Simulation summary

NbPF (space group Cmmm) by r²SCAN → calculated electronic band gap 0.0 eV
Cd2Zn3S3Se2 (space group R3m) by WC → calculated electronic band gap 1.4 eV
WMoS4 (space group P-6m2) by DFT-LDA → calculated electronic band gap 0.7 eV; vs expt.: WMoS4 (alloy, P63/mmc): band gap = 1.4 eV (photoluminescence at ambient conditions)
In2AlP2As (space group P3m1), (0001)-plane biaxial strain: -3% by HSE06@PBE → calculated electronic band gap 1.6 eV
wurtzite CdSe (space group P6_3mc) by SCAN → calculated electronic band gap 1.0 eV; vs expt.: band gap = 1.7 eV (300 K)
CsSnBrI2 (space group P4/mmm), on the lattice of CsGeBrI2 by WC → calculated electronic band gap 0.0 eV; vs expt.: unstrained CsSnBrI2 (phase not stated): optical gap = 1.37 eV (Tauc plot)
Ti3Si5C8 (space group P-4) by GGA-PBEsol → calculated electronic band gap 0.9 eV
KLiTa2O6 (space group R3) by HSE06@PBE → calculated electronic band gap 4.7 eV
ZnSnO2 (space group P4mm) by HSE06@PBE → calculated electronic band gap 2.2 eV
GeS (space group Fm-3m) by HSE03 → calculated electronic band gap 0.3 eV; vs expt.: GeS (Pnma): band gap = 1.65 eV
CoSnO3 (space group R-3) by GGA-PBEsol → calculated electronic band gap 0.0 eV
CdNiO2 (space group P3m1) by HSE → calculated electronic band gap 0.0 eV